- Mg₃InO₄ [Pm3̄m]: r²SCAN computed band gap 0.00 eV
- Mg₆CBi₂ [Fm3̄m]: HSE computed band gap 0.00 eV
- MgGa2O4 [P213]: GW (G0W0 from r2SCAN) computed band gap 5.43 eV
- Mg2SbN3 [P42/mnm]: HSE computed band gap 2.74 eV
- Ba₅Pd₄S [P4₂/mmc]: GGA-PBEsol computed band gap 0.00 eV
- ScAlO₃ (scandium aluminate) [P6₃/mmc]: HSE computed band gap 5.97 eV
- KH (potassium hydride) [Fm3̄m]: r²SCAN computed band gap 3.88 eV
- GaAl3O6 [Ia-3]: HSE computed band gap 6.23 eV [experiment: GaAl3O6 (alloy, R-3c): band gap = 7.88 eV (film, XPS energy-loss onset)]